Computed values

- rock-salt ZrC in Fm-3m: PBE+D3 lattice constant a 4.673 Å; vs experiment: a = 4.7 Å
- orthorhombic SiSe2: B3LYP (remark: it relaxed far from the starting structure) lattice constant a 10.266 Å, lattice constant b 17.282 Å, lattice constant c 5.999 Å; vs experiment: a = 5.76, b = 6.03, c = 9.76 Å (diffraction, on the paper's own axes)
- UN in Fm-3m: revPBE lattice constant a 4.889 Å; vs experiment: a = 4.892 Å (NaCl type, X-ray diffraction)
- NiYC2 in Amm2: PBE0 lattice constant a 3.586 Å, lattice constant b 4.468 Å, lattice constant c 5.994 Å; vs experiment: a = 3.573, b = 4.508, c = 6.035 Å (orthorhombic CeNiC2-type, Amm2 setting, powder XRD, on the paper's own axes)